Computed values

HSE06+D3 gives Hf₄SnS₅Se₅ in P3m1 a volume of 24 Å³/atom. PBEsol gives Pd2Sn3 in P63/mmc (-1.5% biaxial strain in the (10-10) plane) a volume of 21 Å³/atom. HSE06 predicts that NpSb in P4/mmm (remark: doubtful: it relaxed to a cell whose proportions differ from the given one's by over 8%) has a volume of 28 Å³/atom. When NpSb (Fm-3m) is measured, the volume is 30.58 Å³/atom (diffraction). MACE-MPA-0 (machine-learned potential) predicts that Fe₃Mn₂Ni₅ in P3m1 has a volume of 11 Å³/atom. PET-OMat-S (machine-learned potential) gives AuBe5-type UNi₅ a volume of 13 Å³/atom. PBEsol gives TaSi₆CGe₆ in R3m a volume of 20 Å³/atom. r2SCAN gives Y₂SSe₂ in C2/m a volume of 28 Å³/atom. r2SCAN predicts that InAl₅As₃P₃ in P3m1 (-0.75% strain applied along the [112̄0] axis) has a volume of 22 Å³/atom. PBEsol gives MgSc₂O in R3̄m a volume of 17 Å³/atom. r2SCAN predicts that Ca₂Mg₂SiGe in Pmc2₁ has a volume of 23 Å³/atom. r2SCAN predicts that Al2NbVO8 in Pmma has a volume of 12 Å³/atom. WC predicts that AgCo in P4/mmm has a volume of 14 Å³/atom. OFR2 gives Sc₅Ag₄Al in P4/mmm a volume of 19 Å³/atom. r2SCAN predicts that Sr2Cu2Al in R-3m (-2.4% biaxial strain in the (0001) plane) has a volume of 28 Å³/atom. rVV10 gives C₄Se₆ in P2₁/c a volume of 22 Å³/atom. PBEsol predicts that TaV2MoO6 in R3 (+0.8% biaxial strain in the (0001) plane) (remark: doubtful) has a volume of 10 Å³/atom. r2SCAN predicts that Cd₃MgZn₂Se₅Te in Cm has a volume of 27 Å³/atom. PET-OMat-S (machine-learned potential) predicts that VCo₃B₂ in P6/mmm has a volume of 10 Å³/atom. PET-OMat-S (machine-learned potential) predicts that BaCa₂Cu₂Ga₂ in R3̄m has a volume of 27 Å³/atom. PET-MAD-S 1.6 (machine-learned potential) predicts that CaAg₂Se₄ in I4₁/a (at a pressure of 1 GPa) (remark: doubtful: it relaxed to a cell whose proportions differ from the given one's by over 8%) has a volume of 25 Å³/atom. MS0 predicts that Lu₂Zr₂S₇ in Fd3̄m has a volume of 23 Å³/atom. PET-OMat-S (machine-learned potential) predicts that Cd₂MgZn₃S₆ in Pm has a volume of 23 Å³/atom. PBEsol predicts that PdTe2 in P-3m1 (+3% biaxial strain in the (10-10) plane) has a volume of 25 Å³/atom. Measurements on unstrained PdTe2 (P-3m1) find a volume of 23.90 Å³/atom (113 K, diffraction). r2SCAN predicts that cubic perovskite cesium magnesium fluoride (relaxed from P4/mbm) has a volume of 15 Å³/atom. PBEsol predicts that Cu₂In in I4/mmm has a volume of 15 Å³/atom. CHGNet 0.3.0 (machine-learned potential) gives Sr₂Rh₃Pt in R3̄m (at a pressure of 2.5 GPa) a volume of 19 Å³/atom. SevenNet-l3i5+D3(BJ) (machine-learned potential) gives C4Cl3CoO4Ge in R3 (at 0.5 GPa) a volume of 18 Å³/atom. MS0 predicts that MgHg3S4 in R3m has a volume of 25 Å³/atom. r2SCAN predicts that RhRu₄Ni₃ in P2/m has a volume of 13 Å³/atom. PBEsol predicts that WGeO₄ in P4̄2₁m has a volume of 10 Å³/atom. PBEsol predicts that AgGe in P6/mmm has a volume of 20 Å³/atom. PET-OMAD-S (machine-learned potential) predicts that Cs4ZnCdSb2H2 in Pm (-1% uniaxial strain along [001]) has a volume of 36 Å³/atom.